Simulation summary

La3LuO6 [No. 8] was studied in PBE, where its volume equals 15.8 Å³/atom. Ag2CuSn [No. 25] (biaxial ε_∥ = -1.6%, (001) plane) was studied in PET-OMAD-S (machine-learned potential), where its volume equals 16.6 Å³/atom. Within PBEsol, NiTaNbMo3 [Cmm2] is found to have a volume of 15.3 Å³/atom. Within PBE, Pb2OFCl [No. 67] is found to have a volume of 22.0 Å³/atom. As measured, Pb2OFCl (Cmme) has a volume of 20.66 Å³/atom (diffraction). cubic Sb2O3 was studied in LDA, where its volume equals 16.1 Å³/atom. Experimentally, Sb2O3 (Fd-3m) has a volume of 17.34 Å³/atom (diffraction). ZrGeSi2O8 [No. 156] was studied in PBEsol, where its volume equals 20.7 Å³/atom. InAlP2 [P3m1] was studied in PBE+D3, where its volume equals 23.1 Å³/atom. Within PBE, YbZnS2 [No. 166] (at 8 GPa) is found to have a volume of 17.8 Å³/atom. Within PET-OMAD-S (machine-learned potential), In2AsP [No. 115] (under uniaxial strain of -2% in the [001] direction) is found to have a volume of 26.6 Å³/atom. Within PBE, MgCdSe2 [No. 160] (biaxial ε_∥ = -1%, (10-10) plane) is found to have a volume of 28.0 Å³/atom. Within PBE, beta′-AuZn is found to have a volume of 16.1 Å³/atom. In the lab, it shows a volume of 15.58 Å³/atom (diffraction). Within r2SCAN, TiWN2 [No. 166] is found to have a volume of 9.8 Å³/atom. NiCoO2 [No. 166] was studied in vdW-DF, where its volume equals 10.2 Å³/atom. calcite-type ScBO3 was studied in SevenNet-l3i5 (machine-learned potential), where its volume equals 10.3 Å³/atom. Experimentally, ScBO3 (R-3c) has a volume of 9.93 Å³/atom (diffraction). Within PBE, Ta3WC4 [Pm-3m] is found to have a volume of 10.9 Å³/atom. Within SevenNet-0 (machine-learned potential), Sc2In2GaN5 [No. 44] is found to have a volume of 11.9 Å³/atom. Sc2TaNbN4 [No. 156] (at 5 GPa) was studied in PET-MAD-S 1.6 (machine-learned potential), where its volume equals 10.6 Å³/atom. Within rev-vdW-DF2, Lu2Ge2O5 [No. 164] is found to have a volume of 14.1 Å³/atom. Within rigid-ion Morse (force field), zincblende ZnO (under uniaxial strain of +0.8% in the [111] direction) is found to have a volume of 11.7 Å³/atom. In the lab, unstrained ZnO (P63mc) shows a volume of 11.90 Å³/atom (298 K, diffraction). Within PBE, NdMn2Fe2Zn2 [No. 31] is found to have a volume of 16.2 Å³/atom. Within SevenNet-0 (machine-learned potential), KLaTiO4 [No. 129] (biaxial ε_∥ = +0.8%, (001) plane) is found to have a volume of 14.7 Å³/atom. As measured, unstrained KLaTiO4 (P4/nmm) has a volume of 14.20 Å³/atom (298 K, diffraction). GaAl2N3 [No. 71] was studied in SevenNet-l3i5+D3(BJ) (machine-learned potential), where its volume equals 8.6 Å³/atom. cubic SrTiO3 [Pm-3m] was studied in PBE, where its volume equals 12.2 Å³/atom. Experiment gives it a volume of 11.91 Å³/atom (diffraction). Mg7SiN6 [No. 72] (biaxial ε_∥ = -1.6%, (001) plane) was studied in PBE, where its volume equals 11.4 Å³/atom. CsRbTeI6 [F-43m] was studied in LDA, where its volume equals 41.2 Å³/atom. SiSn [No. 221] was studied in r2SCAN, where its volume equals 21.1 Å³/atom. Within PBEsol, Al2SnO5 [Cmcm] (-0.8% biaxial strain in the (001) plane) is found to have a volume of 11.0 Å³/atom. Within Stillinger-Weber (force field), 8H-ZnS [No. 186] (biaxial ε_∥ = -2%, (0001) plane) is found to have a volume of 19.4 Å³/atom. When unstrained ZnS (8-layer polytype, P63mc) is measured, the volume is 19.71 Å³/atom (diffraction). Na4FeO3 [No. 9] (FM state) was studied in r2SCAN, where its volume equals 14.6 Å³/atom. Experiment gives Na4FeO3 (Cc) a volume of 14.99 Å³/atom (diffraction). Al2GeSiO7 [No. 8] was studied in WC, where its volume equals 10.5 Å³/atom. Fe3Ni2 [No. 12] (under uniaxial strain of -1.5% in the [001] direction) was studied in PET-OMat-S (machine-learned potential), where its volume equals 11.3 Å³/atom. Within PBEsol, ZrGe2N4 [No. 160] (under uniaxial strain of +3% in the [0001] direction) is found to have a volume of 11.5 Å³/atom.